DFT results

Al1 Ga4 In1 N6 in Cm by PET-OMAD-S (machine-learned potential) -> energy of formation -0.62 eV/atom
HfZr4N5 in R-3m by PET-OMat-S (machine-learned potential) -> energy of formation -1.82 eV/atom
S4 Ta3 in P6_3/m by revPBE (remark: doubtful: it includes the strain energy of another functional's geometry) -> energy of formation -0.92 eV/atom
Ge3 Na1 Rh1 in I4mm by PET-OMat-S (machine-learned potential) -> energy of formation -0.23 eV/atom
Hf1 N4 Nb1 Ta2 in P2/m by MACE-MPA-0 (machine-learned potential) -> energy of formation -1.16 eV/atom
C49 TiSi2 in Cmcm by PW91 (remark: doubtful: it includes the strain energy of another functional's geometry) -> energy of formation -0.54 eV/atom; vs experimental value: TiSi2 (Fddd): formation enthalpy = -170.9 kJ/mol (powder, high-temperature calorimetry)
Ge3 O8 Ti1 in Cmmm by RPBE -> energy of formation -1.29 eV/atom
CsCl-type CoGa by PBEsol -> energy of formation -0.34 eV/atom; vs experimental value: formation enthalpy = -71 kJ/mol, or -0.37 eV/atom (B2)
Nb1 Se8 Ta2 W1 in P2/m by r²SCAN (remark: doubtful: it includes the strain energy of another functional's geometry) -> energy of formation -0.60 eV/atom
Sc3V3Tl2C2 in P-4m2 by PBEsol (remark: doubtful: it includes the strain energy of another functional's geometry) -> energy of formation -0.31 eV/atom
C3 Ge5 in Pmm2 by PBE (remark: doubtful: it includes the strain energy of another functional's geometry) -> energy of formation 0.53 eV/atom
AlTaC2 in P63mc by PBEsol -> energy of formation 0.03 eV/atom
Ca1 O6 Sr1 Ti2 in I-42m by PBEsol (remark: doubtful: it includes the strain energy of another functional's geometry) -> energy of formation -3.26 eV/atom
YNbO4 in Imm2 by PBEsol (remark: doubtful: it includes the strain energy of another functional's geometry) -> energy of formation -3.08 eV/atom
Al1 N3 Sc1 Y1 in Imm2 by PBE -> energy of formation -1.39 eV/atom
Hg3Zn in Fm-3m by PBE+D4 -> energy of formation 0.11 eV/atom
Pb2SSe in P3m1 by TPSS -> energy of formation -0.47 eV/atom
C5 Ge3 Pb1 Si7 in Pm by LDA (remark: doubtful: it includes the strain energy of another functional's geometry) -> energy of formation 0.26 eV/atom
Hg1 S4 Se2 Zn5 in Cm by PBEsol (remark: doubtful: it includes the strain energy of another functional's geometry) -> energy of formation -0.64 eV/atom
Mo1 S4 W1 in P-3m1 by PBE+D3(BJ) -> energy of formation -0.99 eV/atom
Cr3 O1 Sn1 in P-4m2 by PBE (remark: doubtful) -> energy of formation -0.30 eV/atom
In3Te2S in P-3m1 by r²SCAN -> energy of formation -0.41 eV/atom
Ga3 In1 O6 in R-3 by r2SCAN+D3(BJ)-ATM -> energy of formation -2.01 eV/atom
S1 Se1 Te1 Zn3 in Imm2 by TPSS (remark: doubtful: it includes the strain energy of another functional's geometry) -> energy of formation -0.58 eV/atom